First-principles data

Pa4C3 [R-3m] by DFT (r2SCAN) => density 12.94 g/cm³, energy above competing phases 38 meV/atom, cohesive energy 7.36 eV/atom, states at Fermi level 0.88 per eV per atom
Ni5LaAs3 [Cmcm] by DFT (r2SCAN) => volume 15 Å³ per atom [experiment: Ni5LaAs3 (Pnma): volume = 14.85 Å³/atom (diffraction)]
La2Pt2Pb [P4/mbm] by DFT (r2SCAN) => density 11.50 g/cm³, energy above competing phases -36 meV/atom, cohesive energy 5.56 eV/atom, states at Fermi level 0.46 per eV per atom
AlV6P [F4_132] by DFT (PBE) => energy of formation -0.4 eV per atom
BeCoB [Pmn2_1] by DFT (PBEsol) => density 5.29 g/cm³, states at Fermi level 0.03 per eV per atom
MnRhPt2 [P4/mmm] by DFT (r2SCAN) => volume 15 Å³ per atom
LiCaN [Pnma] by r²SCAN+rVV10 => density 2.79 g/cm³, cohesive energy 3.64 eV/atom
KLaO2 [I41/amd] by hybrid DFT (HSE06) => computed band gap 4.7 eV
Ca3EuYbO5 [P4/nmm] by DFT (r2SCAN) (remark: the magnetic order is undecided) => largest atomic moment 6.59 μB, magnetisation 0.57 T, size of the spin polarisation at Fermi level 82 %, lead of parallel spins over the best other order 0.0 meV per magnetic atom
AuCsAs [Cmce] by DFT (r2SCAN) => density 6.69 g/cm³, energy above competing phases -43 meV/atom, cohesive energy 2.92 eV/atom
NbMnRu2 [Fm-3m] by DFT (PBE) => volume 15 Å³ per atom
RhLaI [P-3m1] by vdW-DF-cx => volume 31 Å³ per atom
Ba2CaCl6 [P21/c] by r²SCAN+rVV10 => volume 29 Å³ per atom
PbInRh3S2 [R-3m] by DFT (r2SCAN) => volume 18 Å³ per atom
SbPO2F4 [C2] by r²SCAN+D4 => energy of formation -2.5 eV per atom
AuLi4Cl5 [P-1] by r²SCANh => net moment 0.0 μB per atom